First-principles data

When GdAg<sub>18</sub>Rh<sub>5</sub>F<sub>36</sub> (P-1, no. 2) is calculated with HSE06, the theoretical band gap is 2.8 eV.
When wurtzite AlN (P63mc) is calculated with r2SCAN+rVV10, the volumetric mass density is 3.28 g/cm3, the energy relative to the most stable decomposition products is -1654 meV atom⁻¹ and the E<sub>coh</sub> is 5.95 eV atom⁻¹. When it is measured, the density is 3.26 g/cm³ (point group 6mm) and the cohesive energy is 5.85 eV per atom (with the zero-point energy taken out).
When Sr<sub>2</sub>PaN<sub>3</sub> (C2/m, no. 12) is calculated with r2SCAN, the bulk modulus B<sub>0</sub> is 119 GPa.
When Ba<sub>4</sub>Ag<sub>3</sub>Si<sub>20</sub> (P-43n, no. 218) is calculated with r2SCAN, the average energy of a set of vacancies is 1.49 eV.